Calculated properties

r2SCAN meta-GGA gives monoclinic ordered Ga0.5Al0.5BN2 [Cm] ((100) biaxial strain, ε = -2%) a hole mass (harmonic mean over directions) of 0.732 m_e, an energy relative to the unstrained cell of 13.53 meV/atom and a mean in-plane stress, positive in tension of -13.05 GPa.
r²SCAN+rVV10 gives 3R-molybdenum disulphide (+1.6% uniaxial strain parallel to [11-20]) a hole mass (harmonic mean over directions) of 0.699 m_e, an energy relative to the unstrained cell of 2.869 meV/atom and a uniaxial stress, positive in tension of 3.209 GPa. Experimentally, unstrained MoS2 (2H, P63/mmc) has a hole mass of 0.8 m_e (in the basal plane, 20 K, ARPES).
r2SCAN meta-GGA predicts that monoclinic O5 Ta1 V1 [P2_1/m] has a hole mass (harmonic mean over directions) of 2.424 m_e.
DFT (PBEsol) gives orthorhombic Ba2 O6 Sn1 Ti1 [Pmm2] (remark: doubtful) a hole mass (harmonic mean over directions) of 1.066 m_e.
r2SCAN meta-GGA predicts that 1T-hafnium disulfide [P-3m1] ((0001) biaxial strain, ε = -1.5%) has a hole mass (harmonic mean over directions) of 0.620 m_e.
DFT (PBE) gives monoclinic Br2 Cl1 Ge3 I6 Rb3 [Cm] ((001) biaxial strain, ε = -0.75%) a hole mass (harmonic mean over directions) of 0.054 m_e.
rVV10 gives hexagonal Br1 Ga2 N1 [P-6m2] a hole mass (harmonic mean over directions) of 1.492 m_e.
vdW-DF-cx gives monoclinic ordered Mg0.5Zn0.5O [Cm] a hole mass (harmonic mean over directions) of 0.854 m_e.